First-principles data

B2 RuTi by BEEF-vdW => cell volume per atom 14.7 A^3/atom [measured: volume 14.42 Å³/atom (diffraction)]
CsBi3Se5 (cesium bismuth selenide) [Pnma], on the r2SCAN+rVV10 structure by B3LYP => calculated direct band gap 1.99 eV
spinel ZFO, on the r2SCAN+U structure by LC-ωPBE => calculated direct band gap 8.13 eV [measured: smallest direct gap 2.3 eV (spinel, optical)]
alpha-manganese molybdate [C2/m] by PBE+U => spin moment at the Mn site 4.21 Bohr magnetons
NiO [Fm-3m] by RPBE => a-axis length 4.241 angstrom [measured: a = 4.2 Å (cubic, slightly oxygen-rich, Ni-deficient)]
wulfenite (PbMoO4) [I41/a], on the r2SCAN structure by evGW0 => calculated direct band gap 4.78 eV
K2Mn(SO4)2·2H2O [P-1] by RPBE (remark: it relaxed far from the starting structure) => enthalpy of formation -1.36 eV atom⁻¹ [measured: K2Mn(SO4)2(H2O)2 (phase not stated): formation enthalpy -1.697 eV/atom (298 K)]
Cs3Sb2Br9 [P-3m1] by AM05 => enthalpy of formation -1.18 eV atom⁻¹
Pb3(B3O7)(NO3) [Pnma] by r2SCAN+rVV10 => a-axis length 10.262 angstrom, lattice constant b 7.917 angstrom, cell length c 11.056 angstrom [measured: a = 10.348, b = 7.891, c = 11.212 Å (293 K, diffraction, on the paper's own axes)]
delta′-Al3Li by DFT (LDA) => modulus of elasticity in shear (isotropic) 46.8 GPa, E_iso 115 GPa, polycrystalline Poisson's ratio ν 0.227, elastic stiffness coefficient c11 143 GPa, elastic stiffness coefficient c12 33.6 GPa, elastic stiffness coefficient c13 33.6 GPa
rubidium cobalt fluoride (RbCoF3) [Pm-3m] by DFT (LDA) => enthalpy of formation -2.30 eV atom⁻¹
Li2SO4·H2O [P2_1] by r2SCAN+D4 => enthalpy of formation -1.77 eV atom⁻¹ [measured: formation enthalpy -414.8 kcal/mol for Li2SO4(H2O) (298 K)]
YCo3B2 (yttrium cobalt boride) [P6/mmm] by revTPSS => net magnetization 0.00 μB per atom
dicobalt boride (Co2B) [I4/mcm] by LAK => spin moment at the Co site 1.64 Bohr magnetons [measured: ordered moment 0.764 μB (for Co, saturation magnetization)]
monoclinic molybdenum dioxide [P2_1/c] by MS2 => cell volume per atom 10.9 A^3/atom [measured: volume 10.83 Å³/atom (diffraction)]
iseite (Mn2Mo3O8) by revPBE => spin moment at the Mn site 4.02 Bohr magnetons, spin moment at the Mo site 0.01 Bohr magnetons [measured: ordered moment 4.3 μB (for Mn, 4.2 K, neutron powder diffraction)]
hcp thulium by vdW-DF-cx => cell volume per atom 28.9 A^3/atom [measured: volume 30.27 Å³/atom (diffraction)]
Ta5Ge3 [I4/mcm] by B3LYP => a-axis length 6.688 angstrom, cell length c 12.150 angstrom [measured: a = 6.599, c = 12.01 Å (α)]
Cd12Ge17B8O58 [P-4] by vdW-DF-cx => a-axis length 14.973 angstrom, cell length c 4.717 angstrom [measured: a = 14.928, c = 4.697 Å (293 K, diffraction)]
Zn4Si2O7(OH)2·H2O [Imm2] by optB88-vdW => calculated E_gap 3.22 eV
L12 AuCu3 [Pm-3m] by LAK => bulk modulus B0 134 GPa [measured: bulk modulus 152 GPa]
K2Sn2S5 (potassium tin sulfide) [C2/c] by HSEsol => cell volume per atom 26.1 A^3/atom
UAl3 [Pm-3m] by r2SCAN+D4 => enthalpy of formation -0.27 eV atom⁻¹ [measured: formation enthalpy -105.4 kJ/mol (powder, 293 K, acid solution calorimetry)]
B3KO9Zn4 [P2/c] by revTPSS => calculated direct band gap 3.01 eV
andradite (Ca3Fe2O12Si3) by r2SCAN+D4 => enthalpy of formation -2.92 eV atom⁻¹ [measured: formation enthalpy -5775 kJ/mol (andradite, 298 K)]
YRh2 [Fd-3m] by vdW-DF2 => enthalpy of formation -0.80 eV atom⁻¹ [measured: formation enthalpy -196.2 kJ/mol (powder, direct synthesis calorimetry at 1473 K)]
sinoite (disilicon dinitride oxide) by PBE0 => bulk modulus B0 145 GPa
layered LCO [R-3m] by DFT (r2SCAN) => elastic stiffness coefficient c33 242 GPa, elastic stiffness coefficient c44 67.2 GPa, elastic stiffness coefficient c66 146 GPa
rhenium tetraboride (ReB4) [P6_3/mmc] by DFT (PBE) => a-axis length 2.935 angstrom, cell length c 10.827 angstrom [measured: a = 2.93, c = 10.815 Å (hexagonal, puckered boron layers linked by B2 dumbbells, 300 K, synchrotron powder XRD)]
TaCl5 [C2/m] by BEEF-vdW => calculated E_gap 2.77 eV
A15 triniobium aluminide by MACE-MPA-0 (a learned potential that was trained on PBE), at its own relaxed structure and not DFT's => enthalpy of formation -0.21 eV atom⁻¹ [measured: formation enthalpy -77 kJ/mol (powder, 298 K, Knudsen effusion vapour pressure)]
disodium octaborate (Na2B8O13) [P2_1/c] by optB86b-vdW => cell volume per atom 10.4 A^3/atom [measured: volume 10.47 Å³/atom (diffraction)]